Computed values

Crystal; Space group; System; Theory; Remark; Result; expt.
BaLa2CdS5; I4/mcm; -; PET-OMat-S (machine-learned potential); without LO-TO splitting; highest optical phonon frequency at Γ 359 cm⁻¹; -
C12H18Cd2Cl4N6Te2; P-1; -; rVV10; -; lowest zone-center optical phonon frequency (negative if imaginary) 34.47 cm⁻¹; -
InGa5Sb3As3; Pmm2; -; DFT-PBEsol; -; bulk modulus K 56 GPa; -
CsRbPtH4; I-4m2; +1% uniaxial strain along [100]; PET-OMAD-S (machine-learned potential); -; "energy difference ΔE with respect to the unstrained lattice 0.076 meV per atom; uniaxial tensile stress (negative in compression) 0.114 GPa"; -
GaAl4As2Sb3; I-4m2; under biaxial strain of -1.5% in the (001) plane, other dimensions fixed; PET-OMat-S+D3(BJ) (machine-learned potential); -; "energy difference ΔE with respect to the unstrained lattice 5.170 meV per atom; avg. in-plane stress (+ = tension) -2.148 GPa"; -
InMnVF6; P312; -1.2% uniaxial strain along [11-20]; DFT-r2SCAN; -; volume 16.7 Å3/atom; -
CuBS2; I-42d; +1.6% biaxial strain in the (100) plane; PET-OMAD-S (machine-learned potential); -; "energy difference ΔE with respect to the unstrained lattice 3.778 meV per atom; avg. in-plane stress (+ = tension) 2.745 GPa"; -
RbSrCl3; P4/mbm; -; DFT-PBEsol; -; effective mass of electrons 0.43 m_e; -
Y8C2BiPb3; Amm2; -; r2SCAN+rVV10; -; electronic DOS in a window of about ±0.4 eV centered on the Fermi energy 0.438 states/eV per atom; -
Hf3Ru3GeSi2; P-62m; -; optB88-vdW; -; electronic DOS in a window of about ±0.2 eV centered on the Fermi energy 0.427 states/eV per atom; -
dilead trioxide; P21/c; -; DFT-r2SCAN; -; heat of formation -1.14 eV atom⁻¹; formation enthalpy -491.7 kJ/mol (298 K)
ditantalum pentoxide; Pmma; -; DFT-HSE06; -; calculated direct band gap 4.031 eV; Ta2O5 (Amm2): band gap 4.0 eV (powder, diffuse reflectance)